Computed values

| Compound | Space group | System | Functional | Remark | Result | experiment |
|---|---|---|---|---|---|---|
| B2 cobalt aluminide | Pm-3m, cubic | (110) slab, t_film = 10.1 Å | PET-MAD-S 1.6 (machine-learned potential) | - | surface energy 2.42 J/m² | - |
| RbNaF2 | P4/mmm, tetragonal | (110) slab, t_film = 10.6 Å | LDA | - | surface energy 0.13 J/m² | - |
| CrB (chromium monoboride) | - | thin film exposing the (001) face, ≈9-Å-thick layer | r2SCAN | doubtful | electron work function 4.91 eV | - |
| Mg3ZnO4 | P4/mmm | - | MACE-MPA-0 (machine-learned potential) | - | average volume per atom 9.8 Å^3/atom | - |
| In2GaAs3 | I-4m2 | neutral As vacancy (next to 2 Ga and 2 In), 30-atom cell, from the pure elements | LDA | - | ΔEf 2.66 eV | - |
| GaAlAsSb | R3m, rhombohedral | neutral arsenic antisite on the gallium site (As(Ga)), (0001) biaxial strain ε = +0.8% (indexed on the ordered crystal's axes), 28 atoms per cell | PBE+D4 | doubtful | cell spin magnetic moment 0.248 Bohr magnetons; maximum spin magnetic moment on a single atom 0.028 Bohr magnetons | - |
| SnSi2C3 | Imm2, orthorhombic | (100) slab, t_film = 4.9 Å | PBE | - | surface energy 2.36 J/m² | - |
| Hg2SSe | P-4m2, tetragonal | - | PBEsol | - | lattice constant a 4.250 angstrom; lattice parameter c 6.011 angstrom | - |
| rock-salt lithium iodide | - | (110) slab, t_film = 10.6 Å | PBE | - | surface energy 0.18 J/m² | - |
| Al4SbAs3 | P-43m, cubic | - | HSE06 | - | calculated Eg 1.40 eV | - |
| L11 NiCu | - | (10-10) slab, t_film = 3.6 Å | PBE | - | mean nearest-neighbour (NN) spacing 2.416 angstrom; distance between the top and bottom atomic planes of the slab 2.427 angstrom; shortest nearest-neighbor distance 2.347 angstrom | - |
| CoO (cobalt monoxide) | - | thin film exposing the (001) face, approx. thickness 12 Å, Mg instead of the outermost Co | LDA | - | density of states within about 0.2 eV of the Fermi energy 1.224 states/eV per atom; spin polarization near the Fermi level -68.22 %; maximum spin magnetic moment on a single atom 2.492 Bohr magnetons | - |
| Mg | Fm-3m | (311) surface, 8.1 Å film | WC | - | electron work function 3.69 eV | Mg (hcp, P63/mmc): work function 3.66 eV |
| IrMn | P4/mmm, tetragonal | (110) slab, t_film = 3.7 Å | PBEsol | - | electron work function 5.14 eV | - |
| cubic diamond (carbon) | - | (110) slab, H-capped slab of thickness 13.8 Å | r2SCAN | - | ionisation energy 3.00 eV | - |
| Ge2STe | Cm, monoclinic | (010) slab, t_film = 8.1 Å | WC | - | EA 3.95 eV | - |
| rock-salt scandium mononitride | - | (001) slab, t_film = 11.2 Å | LDA | - | calculated Eg 0.00 eV | bulk ScN (rock salt, Fm-3m): band gap 1.2 eV (ARPES) |
| ZrTiO4 (zirconium titanate) | C2/m, monoclinic | (100) slab, t_film = 12.1 Å | WC | - | EA 4.27 eV | - |
| 15R-zinc(II) sulfide | R3m, rhombohedral | (11-20) slab, t_film = 5.8 Å | PET-MAD-S 1.6 (machine-learned potential) | - | surface energy 0.57 J/m² | - |
| Hf2PtCu | P4/mmm | (110) surface, 4.7 Å film | MACE-MPA-0 (machine-learned potential) | - | surface energy 1.45 J/m² | - |
| CaMgO4 | P2_1/c, monoclinic | (001) slab, t_film = 5.2 Å | HSE06@PBE | - | calculated Eg 4.96 eV | - |
| SnSiO4 | C2221 | - | MACE-MPA-0+D3(BJ) (machine-learned potential) | - | VRH shear modulus G 13.53 GPa; Young's modulus (Voigt–Reuss–Hill average) 27.43 GPa; νH 0.014; longitudinal wave speed cL in a polycrystal 2.739 km/s; transverse wave speed cT in a polycrystalline solid 1.923 km/s; Debye temperature from elastic wave velocities 246.9 K | - |
| macedonite (lead titanium oxide) | - | oxygen-site chlorine (Cl(O)) (next to 1 Ti), x_Cl = 8.33% | HSEsol | - | calculated max. energy gap near EF 2.058 eV; calculated electronic gap between occupied and empty levels 0.668 eV; cell spin magnetic moment 1 Bohr magnetons; maximum spin magnetic moment on a single atom 0.771 Bohr magnetons | - |
| PtPdTe2Se2 | Pm | - | optB88-vdW | - | density of states within about 0.2 eV of the Fermi energy 0.427 states/eV per atom | - |